Computed values

Measurements on Pd2Si (P-62m) find a volume of 13.94 Å³/atom (diffraction). PBEsol gives Pd₂Si (Fm3̄m, No. 225) a volume of 15 Å³ per atom.
MACE-MPA-0 (machine-learned potential) predicts that Ni₂Co₃Si₁₀ (C2/m, No. 12) has a bulk modulus of 191 GPa.
PET-MAD-S 1.6 (machine-learned potential) gives BaSb₂O₆ (P3̄1m, No. 162) (-1.2% biaxial strain in the (11-20) plane) an energy relative to the unstrained cell of 1.980 meV/atom and a mean in-plane stress, positive in tension of -1.707 GPa.
PET-OMat-S (machine-learned potential) gives a two-dimensional crystal of GeSSe (on the lattice of SnSSe) (remark: without LO-TO splitting) a highest zone-center phonon frequency of 309 cm⁻¹.
SCAN predicts that Ge₂Sn₃Si₃ (R3m, No. 160) (at 2 GPa) has a computed band gap of 0.0 eV.
MS2 predicts that a two-dimensional crystal of MoTaTe₄ (remark: doubtful: it includes the strain energy of another functional's geometry) has a formation energy of -0.3 eV per atom.
rev-vdW-DF2 predicts that Mo2SeTe3 (P3m1) (-1.2% biaxial strain in the (0001) plane) has a strain normal to the (0001) plane of 0.609 %.
PET-OMat-S (machine-learned potential) gives ZnBeSeTe (P3m1, No. 156) an elastic constant C44 of 25.74 GPa.